Computed values

Compound; Symmetry; Case; Method; Result; experimental value
CuZrP2; P4/nmm; -; r²SCAN; "cell parameter a 3.597 Å; c-axis length 9.319 Å; density 5.969 g cm⁻³; mean nearest-neighbour distance 2.516 Å"; -
SrCu2O2; I41/amd; uniaxial [001] strain of -1%; r²SCAN; "cell parameter a 5.486 Å; c-axis length 9.745 Å; density 5.588 g cm⁻³; mean nearest-neighbour distance 1.956 Å; shortest Cu–neighbor distance in the first coordination shell 1.836 Å; longest center-to-vertex distance in the Cu coordination polyhedron 1.836 Å"; unstrained SrCu2O2 (I41/amd): a = 5.48, c = 9.82 Å, density 5.51 g/cm³ (single crystal, direct density measurement)
wurtzite BeO; P63mc; uniaxial [0001] strain of -2.25%; r²SCAN; "cell parameter a 2.704 Å; c-axis length 4.277 Å; density 3.066 g cm⁻³; mean nearest-neighbour distance 1.628 Å; shortest O–neighbor distance in the first coordination shell 1.628 Å; longest center-to-vertex distance in the O coordination polyhedron 1.643 Å"; "unstrained BeO (P63mc): density 2.9 g/cm³ (ceramic, 99.5% BeO); unstrained BeO (wurtzite, P63mc): a = 2.697, c = 4.378 Å (298 K)"
Pb3O4; Pbam; (100)-plane biaxial strain: +1.5%; r²SCAN; "cell parameter a 6.902 Å; unit-cell edge length b 10.10 Å; c-axis length 3.501 Å; density 9.333 g cm⁻³; mean nearest-neighbour distance 2.237 Å; shortest O–neighbor distance in the first coordination shell 2.166 Å"; unstrained Pb3O4 (minium, tetragonal, P42/mbc): density 8.9 g/cm³